Relaxed structures from a DFT study of O on Te's site in Bi2Te3 (R-3m)

They can include metastable forms and reference structures, such as a clean host or a free molecule. Learned potentials proposed many of the starting structures, and made any amorphous part.

A periodic cell (Bi20OTe29), relaxed in r2SCAN+rVV10:
50
Lattice="-10.9873 3.8061 0 -2.1975 6.3435 -10.4599 -2.1975 -8.8809 -10.4599" pbc="T T T"
Bi -8.789 0.004 -18.907
Bi -13.187 -0.015 -18.749
Te -11.051 -1.276 -17.148
Te -6.666 -1.293 -17.074
Te -8.818 2.489 -17.122
Te -13.195 2.514 -17.017
Te -13.167 -2.476 -14.306
Te -8.775 5.119 -14.257
Te -4.425 -2.488 -14.224
Te -10.978 1.321 -14.234
Te -6.629 1.269 -14.231
Te -13.193 5.188 -14.213
Te -8.875 -2.576 -14.137
Bi -6.627 -3.861 -12.506
Bi -8.853 -0.072 -12.501
Bi -13.202 0.026 -12.507
Bi -4.384 0.055 -12.518
Bi -6.596 3.803 -12.537
Bi -11.027 3.883 -12.527
Bi -13.186 7.933 -12.484
Bi -11.292 -3.998 -12.441
Te -2.208 -1.267 -10.46
Te -8.797 2.553 -10.453
Te -4.36 2.596 -10.456
Te -8.864 -5.1 -10.425
Te -4.362 -5.122 -10.429
Te -11.047 -1.312 -10.421
Te -6.607 -1.285 -10.421
Te -6.546 6.321 -10.449
Te -11.021 6.393 -10.437
Bi -6.589 1.229 -8.48
Bi -8.819 5.045 -8.514
Bi -8.811 -2.558 -8.389
Bi -4.428 -2.557 -8.434
Bi -10.973 1.25 -8.448
Bi -2.205 1.262 -8.397
Bi -2.205 -6.304 -8.275
Bi -4.444 5.031 -8.302
Te -8.79 -0.019 -6.688
Te -4.44 -0.044 -6.681
Te -10.99 3.75 -6.678
Te -6.605 3.798 -6.704
Te -2.21 -3.858 -6.628
Te -2.251 3.724 -6.565
Te -2.206 -1.263 -3.894
Te -8.714 2.542 -3.838
Te -4.291 2.514 -3.717
Bi -1.897 1.088 -1.997
Bi -6.531 1.28 -2.027
O -10.991 3.79 -1.254

A periodic cell (Bi20OTe29, charge +2), relaxed in r2SCAN+rVV10 with forces of up to 0.20 eV/Å left:
50
Lattice="-10.9873 3.8061 0 -2.1975 6.3435 -10.4599 -2.1975 -8.8809 -10.4599" pbc="T T T"
Bi -8.761 0.013 -18.877
Bi -13.166 -0.031 -18.704
Te -11.02 -1.27 -17.099
Te -8.789 2.507 -17.05
Te -6.627 -1.282 -17.04
Te -13.18 2.504 -16.966
Te -13.133 -2.395 -14.262
Te -13.095 4.993 -14.258
Te -4.382 -2.503 -14.179
Te -6.612 1.212 -14.217
Te -10.915 1.316 -14.19
Te -8.769 5.127 -14.233
Te -8.768 -2.546 -14.133
Bi -13.217 7.517 -12.728
Bi -10.962 -3.809 -12.593
Bi -6.56 3.758 -12.621
Bi -4.377 -0.019 -12.451
Bi -13.117 0.065 -12.453
Bi -6.549 -3.806 -12.352
Bi -8.814 0.002 -12.393
Bi -10.93 3.81 -12.441
Te -8.817 -5.074 -10.4
Te -11.014 -1.315 -10.376
Te -6.576 -1.283 -10.382
Te -2.184 -1.238 -10.392
Te -8.728 2.559 -10.434
Te -4.337 2.592 -10.45
Te -11.029 6.41 -10.443
Te -6.497 6.385 -10.438
Te -4.317 -4.957 -10.263
Bi -8.795 5.119 -8.474
Bi -10.896 1.312 -8.415
Bi -6.527 1.266 -8.404
Bi -2.194 1.279 -8.374
Bi -8.778 -2.551 -8.313
Bi -4.41 -2.47 -8.304
Bi -4.407 5.03 -8.286
Bi -2.17 -6.284 -8.164
Te -10.936 3.797 -6.666
Te -6.586 3.824 -6.688
Te -2.164 -3.774 -6.554
Te -8.742 0.007 -6.647
Te -4.405 0.046 -6.572
Te -2.215 3.755 -6.534
Te -2.139 -1.593 -4.12
Te -8.7 2.539 -3.823
Te -4.275 2.541 -3.688
O -1.463 -0.418 -2.621
Bi -6.565 1.253 -1.961
Bi -2.108 1.536 -1.911

A periodic cell (Bi20OTe29, charge -2), relaxed in r2SCAN+rVV10:
50
Lattice="-10.9873 3.8061 0 -2.1975 6.3435 -10.4599 -2.1975 -8.8809 -10.4599" pbc="T T T"
Bi -8.844 -0.044 -18.853
Bi -13.603 0.301 -18.892
Te -10.992 -1.303 -17.144
Te -6.613 -1.305 -17.063
Te -8.794 2.471 -17.076
Te -13.175 2.509 -16.94
Te -13.135 -2.423 -14.336
Te -4.424 -2.508 -14.151
Te -10.968 1.323 -14.172
Te -6.606 1.273 -14.202
Te -8.786 5.129 -14.229
Te -13.203 5.176 -14.2
Te -8.803 -2.597 -14.098
Bi -11.264 -3.971 -12.48
Bi -13.201 0 -12.45
Bi -4.38 0.055 -12.475
Bi -6.624 3.79 -12.493
Bi -11.029 3.898 -12.463
Bi -13.188 7.962 -12.51
Bi -6.621 -3.877 -12.389
Bi -8.828 -0.092 -12.431
Te -8.801 2.555 -10.472
Te -4.368 2.61 -10.458
Te -6.518 6.362 -10.468
Te -4.303 -5.164 -10.39
Te -8.895 -5.096 -10.386
Te -11.03 -1.339 -10.38
Te -6.601 -1.305 -10.398
Te -2.201 -1.262 -10.415
Te -11.05 6.454 -10.437
Bi -6.597 1.273 -8.463
Bi -8.822 5.164 -8.456
Bi -2.128 -6.868 -8.439
Bi -8.776 -2.553 -8.365
Bi -11.044 1.198 -8.352
Bi -2.2 1.282 -8.403
Bi -4.332 -2.65 -8.339
Bi -4.353 5.108 -8.303
Te -6.622 3.799 -6.763
Te -8.79 -0.033 -6.651
Te -4.435 -0.012 -6.684
Te -10.994 3.815 -6.674
Te -2.194 -3.883 -6.633
Te -2.262 3.781 -6.566
Te -2.227 -1.253 -3.911
Te -8.705 2.548 -3.862
Te -4.31 2.536 -3.701
Bi -1.902 1.103 -2.048
Bi -6.535 1.287 -2.015
O -10.978 3.82 -1.358

A periodic cell (Bi20OTe29, charge -1, atomic moments summing to 0.6 μB), relaxed in r2SCAN+rVV10:
50
Lattice="-10.9873 3.8061 0 -2.1975 6.3435 -10.4599 -2.1975 -8.8809 -10.4599" pbc="T T T"
Bi -8.819 -0.014 -18.895
Bi -13.362 0.091 -18.804
Te -11.059 -1.274 -17.185
Te -6.659 -1.285 -17.056
Te -8.814 2.484 -17.116
Te -13.19 2.507 -16.984
Te -13.155 -2.467 -14.318
Te -4.431 -2.496 -14.201
Te -10.977 1.317 -14.228
Te -6.615 1.279 -14.228
Te -13.2 5.187 -14.206
Te -8.863 -2.587 -14.127
Bi -6.636 -3.858 -12.468
Bi -8.842 -0.083 -12.488
Bi -13.206 0.015 -12.498
Bi -4.385 0.062 -12.499
Bi -6.603 3.802 -12.526
Bi -11.028 3.884 -12.516
Bi -13.181 7.937 -12.47
Bi -11.291 -3.998 -12.44
Te -2.208 -1.265 -10.454
Te -8.797 2.553 -10.465
Te -4.37 2.599 -10.453
Te -6.521 6.331 -10.454
Te -8.883 -5.101 -10.41
Te -4.345 -5.136 -10.419
Te -11.042 -1.317 -10.415
Te -6.611 -1.292 -10.42
Te -11.034 6.406 -10.44
Bi -6.589 1.265 -8.467
Bi -8.803 5.08 -8.498
Bi -8.805 -2.551 -8.383
Bi -4.4 -2.588 -8.42
Bi -10.996 1.228 -8.429
Bi -2.201 1.27 -8.4
Bi -2.192 -6.516 -8.337
Bi -4.316 5.118 -8.326
Te -6.585 3.81 -6.757
Te -2.212 -3.902 -6.678
Te -8.797 -0.022 -6.677
Te -4.436 -0.038 -6.687
Te -10.99 3.767 -6.683
Te -2.248 3.734 -6.551
Te -2.203 -1.277 -3.902
Te -6.58 -1.216 -3.792
Te -8.709 2.541 -3.843
Te -4.305 2.525 -3.712
Bi -1.901 1.086 -2.016
Bi -6.531 1.286 -2.02
O -10.993 3.803 -1.281

A periodic cell (Bi20OTe29, charge +1, atomic moments summing to 0.6 μB), relaxed in r2SCAN+rVV10 with forces of up to 0.11 eV/Å left:
50
Lattice="-10.9873 3.8061 0 -2.1975 6.3435 -10.4599 -2.1975 -8.8809 -10.4599" pbc="T T T"
Bi -8.777 0.008 -18.885
Bi -13.249 0.074 -18.734
Te -11.055 -1.261 -17.149
Te -6.639 -1.281 -17.026
Te -8.787 2.497 -17.039
Te -13.167 2.5 -16.948
Te -13.12 -2.383 -14.253
Te -4.374 -2.496 -14.16
Te -6.61 1.208 -14.192
Te -10.908 1.313 -14.174
Te -13.102 5.014 -14.236
Te -8.773 5.136 -14.228
Te -8.756 -2.56 -14.123
Bi -13.249 7.576 -12.746
Bi -10.954 -3.785 -12.57
Bi -6.55 3.762 -12.63
Bi -8.797 -0.006 -12.366
Bi -4.368 0.002 -12.413
Bi -13.109 0.068 -12.439
Bi -10.93 3.822 -12.425
Bi -6.531 -3.806 -12.337
Te -4.343 2.596 -10.458
Te -11.041 6.421 -10.458
Te -8.818 -5.064 -10.396
Te -11.016 -1.324 -10.361
Te -6.57 -1.296 -10.381
Te -8.737 2.548 -10.445
Te -13.165 2.571 -10.371
Te -6.493 6.394 -10.446
Te -4.298 -4.963 -10.244
Bi -8.81 5.14 -8.488
Bi -10.944 1.278 -8.352
Bi -6.523 1.288 -8.418
Bi -2.196 1.295 -8.371
Bi -2.16 -6.603 -8.34
Bi -8.761 -2.539 -8.303
Bi -4.359 5.118 -8.284
Bi -4.352 -2.511 -8.24
Te -10.94 3.814 -6.66
Te -6.576 3.838 -6.735
Te -8.732 0.008 -6.63
Te -4.414 0.075 -6.573
Te -2.184 -3.825 -6.522
Te -2.216 3.784 -6.534
Te -2.149 -1.623 -4.221
Te -8.704 2.562 -3.816
Te -4.256 2.528 -3.672
O -1.492 -0.419 -2.68
Bi -6.573 1.265 -1.965
Bi -2.082 1.508 -1.903

A periodic cell (Bi20OTe29), relaxed in r2SCAN+rVV10:
50
Lattice="-10.9873 3.8061 0 -2.1975 6.3435 -10.4599 -2.1975 -8.8809 -10.4599" pbc="T T T"
Bi -8.825 -0.069 -18.885
Bi -13.176 -0.028 -18.949
Te -6.571 -1.359 -17.169
Te -13.236 2.479 -17.17
Te -11.028 -1.32 -17.137
Te -8.847 2.478 -17.124
Te -8.705 -2.468 -14.291
Te -13.208 -2.422 -14.276
Te -6.556 1.22 -14.264
Te -11.073 1.323 -14.278
Te -13.191 5.031 -14.272
O -4.394 -2.515 -13.09
Bi -10.969 -3.744 -12.582
Bi -8.857 0.023 -12.585
Bi -6.577 3.75 -12.556
Bi -10.967 3.822 -12.561
Bi -13.171 7.586 -12.573
Bi -6.331 -3.617 -12.51
Bi -4.393 -0.242 -12.456
Bi -13.457 0.175 -12.491
Te -8.711 -5.025 -10.568
Te -4.354 2.401 -10.564
Te -11.095 -1.205 -10.545
Te -8.778 2.529 -10.461
Te -6.594 6.327 -10.5
Te -10.953 6.361 -10.503
Te -4.427 -5.109 -10.438
Te -6.654 -1.226 -10.43
Te -13.159 2.558 -10.398
Bi -2.181 -6.368 -8.478
Bi -4.391 5.059 -8.469
Bi -8.816 -2.563 -8.373
Bi -4.413 -2.556 -8.376
Bi -10.974 1.234 -8.393
Bi -6.592 1.273 -8.391
Bi -2.186 1.272 -8.382
Bi -8.789 5.044 -8.444
Te -2.224 -3.883 -6.67
Te -10.991 3.767 -6.658
Te -6.59 3.787 -6.678
Te -2.2 3.842 -6.679
Te -8.804 -0.053 -6.64
Te -4.402 -0.033 -6.643
Te -2.176 -1.252 -3.845
Te -6.557 -1.245 -3.821
Te -8.752 2.596 -3.839
Te -4.308 2.677 -3.828
Bi -6.543 1.339 -2.107
Bi -2.185 1.276 -2.135
Te -10.963 3.786 -0.071

A periodic cell (Bi20OTe29, charge +2), relaxed in r2SCAN+rVV10 with forces of up to 0.24 eV/Å left:
50
Lattice="-10.9873 3.8061 0 -2.1975 6.3435 -10.4599 -2.1975 -8.8809 -10.4599" pbc="T T T"
Bi -13.243 0.017 -18.879
Bi -8.779 0.007 -18.883
Te -11.016 -1.238 -17.169
Te -13.215 2.533 -17.165
Te -6.572 -1.22 -17.105
Te -8.768 2.499 -17.062
Te -13.156 -2.434 -14.311
Te -8.736 -2.428 -14.237
Te -10.951 1.316 -14.247
Te -6.48 1.371 -14.225
Te -13.153 5.131 -14.235
O -5.905 -5.089 -13.57
Bi -11.001 -3.777 -12.613
Bi -8.722 0.103 -12.533
Bi -10.964 3.828 -12.505
Bi -6.607 3.887 -12.533
Bi -13.077 7.697 -12.541
Bi -13.026 -0.06 -12.383
Bi -6.693 -3.609 -12.257
Bi -4.325 0.297 -12.3
Te -2.234 -8.808 -10.552
Te -8.725 -5.003 -10.596
Te -11.002 -1.199 -10.553
Te -8.747 2.587 -10.452
Te -4.359 2.606 -10.491
Te -10.929 6.399 -10.51
Te -6.566 6.418 -10.502
Te -4.399 -4.972 -10.405
Te -13.159 2.586 -10.411
Te -6.562 -1.066 -10.299
Bi -2.19 -6.273 -8.44
Bi -4.362 -2.592 -8.426
Bi -2.137 1.315 -8.381
Bi -10.955 1.351 -8.373
Bi -8.746 5.145 -8.446
Bi -4.411 5.222 -8.372
Bi -6.575 1.344 -8.285
Bi -8.685 -2.512 -8.239
Te -2.172 -3.813 -6.653
Te -10.959 3.837 -6.656
Te -2.211 3.876 -6.664
Te -8.798 0.003 -6.579
Te -4.373 0.036 -6.6
Te -6.591 3.932 -6.604
Te -4.325 2.282 -4.285
Te -6.59 -1.253 -3.865
Te -8.745 2.624 -3.89
Te -2.109 -1.267 -3.849
Bi -2.237 1.247 -2.299
Bi -6.549 1.265 -2.229

A periodic cell (Bi20OTe29, charge -2), relaxed in r2SCAN+rVV10 with forces of up to 0.14 eV/Å left:
50
Lattice="-10.9873 3.8061 0 -2.1975 6.3435 -10.4599 -2.1975 -8.8809 -10.4599" pbc="T T T"
Bi -13.079 0.038 -19.047
Bi -8.783 -0.023 -18.854
Te -11.026 -1.294 -17.159
Te -6.567 -1.327 -17.177
Te -13.223 2.492 -17.21
Te -8.705 -2.461 -14.315
Te -13.17 -2.442 -14.266
Te -11.052 1.3 -14.253
Te -8.778 5.085 -14.26
Te -6.535 1.248 -14.236
Te -13.2 5.037 -14.231
O -4.334 -2.409 -13.192
Bi -6.258 -3.621 -12.727
Bi -10.931 -3.742 -12.577
Bi -8.816 0.006 -12.553
Bi -13.457 0.17 -12.579
Bi -4.39 -0.226 -12.497
Bi -10.993 3.788 -12.52
Bi -6.58 3.786 -12.532
Bi -13.172 7.601 -12.543
Te -8.678 -5.053 -10.574
Te -4.422 -5.066 -10.482
Te -11.03 -1.237 -10.506
Te -8.774 2.529 -10.452
Te -4.384 2.494 -10.463
Te -10.962 6.329 -10.484
Te -6.573 6.336 -10.49
Te -2.198 -1.264 -10.407
Te -6.616 -1.246 -10.44
Bi -2.213 -6.359 -8.467
Bi -4.326 5.008 -8.501
Bi -8.857 -2.518 -8.443
Bi -10.991 1.237 -8.398
Bi -6.571 1.242 -8.421
Bi -2.155 1.329 -8.412
Bi -8.756 5.049 -8.412
Bi -4.422 -2.53 -8.339
Te -2.22 -3.873 -6.658
Te -6.639 -3.849 -6.678
Te -8.829 -0.053 -6.66
Te -10.986 3.766 -6.66
Te -6.562 3.774 -6.683
Te -2.137 3.845 -6.697
Te -4.394 -0.008 -6.639
Te -2.166 -1.234 -3.814
Te -8.755 2.583 -3.813
Te -4.321 2.653 -3.846
Bi -6.538 1.309 -2.085
Bi -2.179 1.33 -2.106
Te -10.966 3.82 -0.063

A periodic cell (Bi20OTe29, charge -1, atomic moments summing to 0.7 μB), relaxed in r2SCAN+rVV10:
50
Lattice="-10.9873 3.8061 0 -2.1975 6.3435 -10.4599 -2.1975 -8.8809 -10.4599" pbc="T T T"
Bi -13.134 0 -18.995
Bi -8.803 -0.048 -18.863
Te -6.572 -1.353 -17.171
Te -13.228 2.48 -17.187
Te -11.03 -1.311 -17.147
Te -8.843 2.482 -17.131
Te -8.718 -2.465 -14.296
Te -13.195 -2.434 -14.269
Te -11.061 1.306 -14.262
Te -13.201 5.03 -14.251
Te -8.77 5.094 -14.269
Te -6.552 1.229 -14.25
O -4.375 -2.494 -13.146
Bi -10.959 -3.745 -12.57
Bi -6.305 -3.616 -12.602
Bi -8.84 0.01 -12.563
Bi -13.18 7.589 -12.554
Bi -4.4 -0.246 -12.492
Bi -13.458 0.169 -12.539
Bi -10.982 3.803 -12.542
Bi -6.585 3.765 -12.541
Te -8.726 -5.059 -10.545
Te -4.425 -5.093 -10.456
Te -11.05 -1.233 -10.509
Te -4.38 2.449 -10.507
Te -8.783 2.528 -10.455
Te -10.968 6.338 -10.488
Te -6.592 6.326 -10.494
Te -2.191 -1.258 -10.409
Te -6.633 -1.239 -10.438
Bi -2.201 -6.371 -8.463
Bi -4.36 5.019 -8.491
Bi -4.423 -2.55 -8.363
Bi -8.843 -2.539 -8.412
Bi -10.989 1.235 -8.396
Bi -6.591 1.262 -8.395
Bi -2.181 1.296 -8.393
Bi -8.782 5.043 -8.43
Te -2.227 -3.877 -6.663
Te -10.996 3.763 -6.657
Te -6.585 3.783 -6.677
Te -2.181 3.832 -6.681
Te -8.823 -0.055 -6.647
Te -4.407 -0.027 -6.64
Te -2.179 -1.245 -3.828
Te -8.762 2.59 -3.821
Te -4.326 2.658 -3.834
Bi -6.547 1.326 -2.09
Bi -2.191 1.299 -2.119
Te -10.974 3.8 -0.063

A periodic cell (Bi20OTe29, charge +1, atomic moments summing to 0.6 μB), relaxed in r2SCAN+rVV10 with forces of up to 0.23 eV/Å left:
50
Lattice="-10.9873 3.8061 0 -2.1975 6.3435 -10.4599 -2.1975 -8.8809 -10.4599" pbc="T T T"
Bi -13.216 0.032 -18.899
Bi -8.77 0.012 -18.873
Te -11.016 -1.232 -17.162
Te -13.204 2.533 -17.164
Te -6.57 -1.238 -17.138
Te -8.787 2.511 -17.084
Te -13.16 -2.402 -14.302
Te -8.775 5.078 -14.297
Te -8.722 -2.417 -14.229
Te -10.968 1.327 -14.244
Te -6.492 1.334 -14.217
Te -13.165 5.112 -14.226
O -5.881 -5.096 -13.567
Bi -10.993 -3.739 -12.591
Bi -13.165 0.046 -12.453
Bi -8.753 0.096 -12.512
Bi -10.97 3.826 -12.504
Bi -6.578 3.848 -12.511
Bi -13.095 7.668 -12.521
Bi -4.337 0.094 -12.39
Bi -6.606 -3.561 -12.28
Te -2.228 -8.795 -10.55
Te -8.702 -4.983 -10.614
Te -11.031 -1.165 -10.54
Te -4.357 2.55 -10.485
Te -10.926 6.398 -10.5
Te -6.561 6.417 -10.511
Te -4.391 -4.969 -10.398
Te -13.149 2.59 -10.386
Te -8.747 2.593 -10.44
Te -6.561 -1.051 -10.287
Bi -2.182 -6.272 -8.432
Bi -4.373 -2.593 -8.416
Bi -10.958 1.339 -8.368
Bi -2.145 1.328 -8.383
Bi -8.738 5.146 -8.43
Bi -4.387 5.152 -8.43
Bi -8.74 -2.477 -8.287
Bi -6.565 1.361 -8.28
Te -10.955 3.843 -6.652
Te -2.189 3.891 -6.66
Te -2.176 -3.807 -6.638
Te -8.796 0.014 -6.578
Te -4.373 0.039 -6.593
Te -6.581 3.944 -6.592
Te -4.323 2.285 -4.282
Te -8.755 2.636 -3.861
Te -2.103 -1.271 -3.844
Bi -2.231 1.247 -2.302
Bi -6.543 1.275 -2.211

A periodic cell (Bi38OTe56, charge -1, atomic moments summing to 0.7 μB), relaxed in r2SCAN+rVV10:
95
Lattice="-4.3949 10.1496 -10.4599 -15.3822 3.8061 0 -4.3949 12.687 10.4599" pbc="T T T"
Bi -17.567 12.689 -8.456
Bi -13.198 12.656 -8.448
Bi -8.795 12.676 -8.441
Te -15.382 11.377 -6.773
Te -6.571 11.402 -6.756
Te -13.219 15.207 -6.752
Te -4.378 7.64 -6.734
Te -10.986 11.403 -6.744
Te -17.578 15.207 -6.741
Te -8.792 15.199 -6.733
Te -10.969 6.374 -3.744
Te -6.554 6.426 -3.722
Te -17.633 10.24 -3.724
Te -13.191 10.175 -3.726
Te -8.722 10.177 -3.712
Te -6.557 13.88 -3.698
Te -15.471 13.967 -3.708
Te -11.009 13.959 -3.715
Te -17.623 17.699 -3.703
Te -8.783 17.739 -3.717
Te -13.198 17.757 -3.724
O -4.384 10.162 -2.664
Bi -8.743 5.119 -2.054
Bi -4.383 5.098 -2.051
Bi -6.315 9.046 -2.076
Bi -13.164 5.101 -2.045
Bi -15.414 8.947 -2.049
Bi -10.938 8.916 -2.048
Bi -13.239 12.707 -2.035
Bi -8.789 12.695 -2.034
Bi -17.853 12.86 -2.042
Bi -19.769 16.21 -2.027
Bi -6.563 16.442 -2.028
Bi -15.392 16.488 -2.04
Bi -10.985 16.493 -2.024
Bi -17.588 20.249 -2.032
Bi -13.182 20.298 -2.027
Bi -8.775 20.292 -2.039
Te -10.981 3.793 -0.041
Te -6.593 3.801 -0.009
Te -2.198 3.808 -0.006
Te -13.202 7.633 -0.044
Te -4.405 7.589 0.044
Te -8.725 7.656 -0.046
Te -11.017 11.424 -0.003
Te -15.476 11.473 -0.034
Te -13.198 15.222 0.014
Te -8.797 15.237 0.02
Te -19.778 18.918 -0.036
Te -15.386 19.023 0.011
Te -10.99 19.025 -0.002
Te -21.977 22.811 -0.017
Te -17.582 22.814 -0.016
Te -13.186 22.833 -0.009
Te -6.62 11.436 0.051
Te -17.569 15.234 0.063
Bi -10.962 6.368 1.937
Bi -15.37 6.323 2.005
Bi -6.629 6.313 2.05
Bi -17.588 10.131 2.033
Bi -8.847 10.139 2.042
Bi -13.256 10.162 1.977
Bi -11.011 13.95 2.027
Bi -6.615 13.96 2.049
Bi -13.2 17.753 2.032
Bi -8.803 17.769 2.039
Bi -19.793 21.503 1.975
Bi -15.386 21.555 2.018
Bi -10.981 21.562 2.016
Bi -4.431 10.133 2.067
Bi -15.395 13.936 2.051
Bi -17.597 17.763 2.053
Te -15.387 8.854 3.719
Te -11.041 8.862 3.685
Te -6.627 8.86 3.742
Te -17.583 12.664 3.748
Te -13.192 12.665 3.731
Te -8.814 12.682 3.74
Te -15.378 16.49 3.745
Te -10.989 16.486 3.728
Te -6.591 16.501 3.733
Te -17.584 20.302 3.728
Te -13.175 20.3 3.722
Te -19.787 16.49 3.75
Te -15.383 11.393 6.734
Te -11.001 11.406 6.74
Te -6.599 11.422 6.736
Te -17.581 15.229 6.728
Te -13.184 15.238 6.731
Te -8.795 15.237 6.728
Te -19.784 19.066 6.733
Bi -15.368 13.951 8.42
Bi -10.981 13.956 8.424
Bi -6.577 13.973 8.426
Te -19.77 16.489 10.432

A periodic cell (Bi38OTe56), relaxed in r2SCAN+rVV10:
95
Lattice="-4.3949 10.1496 -10.4599 -15.3822 3.8061 0 -4.3949 12.687 10.4599" pbc="T T T"
Bi -17.584 12.676 -8.477
Bi -13.187 12.667 -8.464
Bi -8.795 12.685 -8.421
Te -17.587 15.208 -6.761
Te -4.384 7.666 -6.722
Te -15.396 11.387 -6.749
Te -10.999 11.419 -6.717
Te -6.559 11.41 -6.716
Te -13.251 15.199 -6.717
Te -8.815 15.211 -6.686
Te -10.966 6.374 -3.785
Te -6.536 6.437 -3.757
Te -17.642 10.237 -3.754
Te -13.199 10.176 -3.772
Te -8.703 10.172 -3.752
Te -6.569 13.868 -3.751
Te -11.027 13.956 -3.764
Te -8.793 17.736 -3.766
Te -13.203 17.755 -3.766
Te -15.498 13.958 -3.746
Te -17.63 17.664 -3.75
O -4.415 10.142 -2.606
Bi -13.176 5.098 -2.078
Bi -8.749 5.13 -2.08
Bi -4.398 5.086 -2.076
Bi -15.425 8.941 -2.073
Bi -10.949 8.92 -2.075
Bi -13.263 12.708 -2.057
Bi -8.815 12.695 -2.074
Bi -6.581 16.432 -2.066
Bi -15.395 16.488 -2.067
Bi -17.596 20.231 -2.067
Bi -8.785 20.288 -2.067
Bi -6.342 9.042 -1.997
Bi -17.871 12.844 -1.995
Bi -19.796 16.215 -1.988
Bi -10.995 16.491 -2.042
Bi -13.192 20.3 -2.044
Te -10.963 3.815 -0.06
Te -13.189 7.646 -0.061
Te -8.712 7.676 -0.066
Te -15.518 11.488 -0.056
Te -19.789 18.878 -0.072
Te -6.596 3.804 -0.003
Te -2.204 3.815 -0.009
Te -11.031 11.437 -0.01
Te -13.204 15.225 0.012
Te -8.8 15.239 0.016
Te -15.395 19.027 0.006
Te -10.99 19.03 -0.012
Te -21.971 22.798 -0.04
Te -17.59 22.801 -0.033
Te -13.189 22.842 -0.015
Te -4.422 7.574 0.071
Te -6.651 11.442 0.069
Te -17.572 15.237 0.07
Bi -15.393 6.34 1.995
Bi -11.008 6.342 1.98
Bi -13.23 10.161 1.991
Bi -11.006 13.97 2.034
Bi -13.192 17.766 2.037
Bi -8.804 17.771 2.039
Bi -19.787 21.555 2.008
Bi -15.38 21.565 2.022
Bi -10.986 21.575 2.016
Bi -6.643 6.32 2.073
Bi -17.587 10.132 2.069
Bi -8.852 10.146 2.058
Bi -4.425 10.148 2.098
Bi -15.383 13.945 2.075
Bi -6.612 13.98 2.079
Bi -17.589 17.779 2.075
Te -15.385 8.861 3.749
Te -11.066 8.866 3.727
Te -13.175 20.318 3.747
Te -6.65 8.874 3.781
Te -17.593 12.677 3.789
Te -13.19 12.671 3.763
Te -8.822 12.692 3.769
Te -19.792 16.508 3.793
Te -15.38 16.505 3.774
Te -10.993 16.51 3.764
Te -6.597 16.524 3.767
Te -17.586 20.322 3.759
Te -15.385 11.382 6.688
Te -11.001 11.396 6.695
Te -6.6 11.416 6.694
Te -17.578 15.224 6.681
Te -13.176 15.236 6.685
Te -8.794 15.229 6.684
Te -19.786 19.059 6.686
Bi -15.375 13.948 8.387
Bi -10.993 13.953 8.399
Bi -6.588 13.97 8.401
Te -19.764 16.497 10.415

A periodic cell (Bi20OTe29, charge +2), relaxed in HSE06 with forces of up to 0.24 eV/Å left:
50
Lattice="-10.9873 3.8061 0 -2.1975 6.3435 -10.4599 -2.1975 -8.8809 -10.4599" pbc="T T T"
Bi -13.242 0.01 -18.869
Bi -8.787 0.012 -18.89
Te -11.016 -1.241 -17.193
Te -13.197 2.543 -17.213
Te -6.588 -1.218 -17.147
Te -8.779 2.507 -17.091
Te -13.131 -2.448 -14.286
Te -8.749 -2.427 -14.211
Te -10.942 1.323 -14.222
Te -6.496 1.384 -14.202
Te -13.156 5.149 -14.206
O -5.945 -5.104 -13.538
Bi -10.993 -3.784 -12.605
Bi -8.725 0.102 -12.531
Bi -10.967 3.836 -12.501
Bi -6.612 3.89 -12.532
Bi -13.077 7.708 -12.539
Bi -12.996 -0.078 -12.371
Bi -4.33 0.33 -12.288
Bi -6.705 -3.618 -12.249
Te -2.225 -8.809 -10.55
Te -8.705 -5 -10.604
Te -11.011 -1.194 -10.559
Te -8.749 2.587 -10.456
Te -4.361 2.597 -10.493
Te -10.928 6.406 -10.51
Te -6.564 6.415 -10.5
Te -4.393 -4.962 -10.392
Te -13.161 2.586 -10.412
Te -6.567 -1.058 -10.296
Bi -8.736 5.141 -8.451
Bi -2.191 -6.273 -8.438
Bi -4.365 -2.588 -8.437
Bi -2.132 1.292 -8.386
Bi -10.961 1.356 -8.374
Bi -4.409 5.225 -8.368
Bi -6.574 1.33 -8.283
Bi -8.674 -2.5 -8.24
Te -2.181 -3.815 -6.678
Te -10.954 3.833 -6.673
Te -2.205 3.854 -6.712
Te -8.801 0.007 -6.591
Te -4.368 0.052 -6.614
Te -6.584 3.932 -6.626
Te -4.333 2.275 -4.247
Te -8.74 2.621 -3.873
Te -6.59 -1.254 -3.846
Te -2.114 -1.263 -3.841
Bi -2.224 1.229 -2.302
Bi -6.556 1.253 -2.223

A periodic cell (Bi20OTe29), relaxed in HSE06:
50
Lattice="-10.9873 3.8061 0 -2.1975 6.3435 -10.4599 -2.1975 -8.8809 -10.4599" pbc="T T T"
Bi -13.177 -0.033 -18.951
Bi -8.837 -0.061 -18.895
Te -6.604 -1.357 -17.225
Te -11.023 -1.318 -17.168
Te -13.201 2.496 -17.23
Te -8.708 -2.472 -14.259
Te -8.756 5.103 -14.254
Te -13.202 -2.419 -14.239
Te -6.556 1.235 -14.228
Te -11.07 1.33 -14.249
Te -13.199 5.029 -14.229
O -4.399 -2.516 -13.056
Bi -10.968 -3.742 -12.571
Bi -8.857 0.019 -12.583
Bi -10.967 3.828 -12.56
Bi -6.581 3.758 -12.55
Bi -13.172 7.59 -12.567
Bi -6.325 -3.614 -12.489
Bi -13.464 0.182 -12.474
Bi -4.403 -0.238 -12.434
Te -8.713 -5.031 -10.563
Te -4.356 2.399 -10.564
Te -11.1 -1.203 -10.542
Te -8.781 2.526 -10.461
Te -6.589 6.329 -10.491
Te -10.952 6.364 -10.499
Te -4.423 -5.111 -10.433
Te -6.653 -1.224 -10.43
Te -13.16 2.558 -10.4
Bi -2.181 -6.376 -8.475
Bi -8.788 5.041 -8.45
Bi -4.381 5.055 -8.468
Bi -8.798 -2.559 -8.387
Bi -4.414 -2.557 -8.38
Bi -10.974 1.231 -8.398
Bi -6.591 1.271 -8.4
Bi -2.185 1.257 -8.393
Te -6.655 -3.865 -6.695
Te -2.226 -3.886 -6.702
Te -8.803 -0.055 -6.674
Te -4.402 -0.032 -6.673
Te -10.993 3.761 -6.69
Te -6.587 3.784 -6.712
Te -2.196 3.802 -6.726
Te -2.175 -1.251 -3.817
Te -8.75 2.599 -3.806
Te -4.312 2.675 -3.805
Bi -6.541 1.343 -2.099
Bi -2.188 1.28 -2.135
Te -10.961 3.788 -0.068
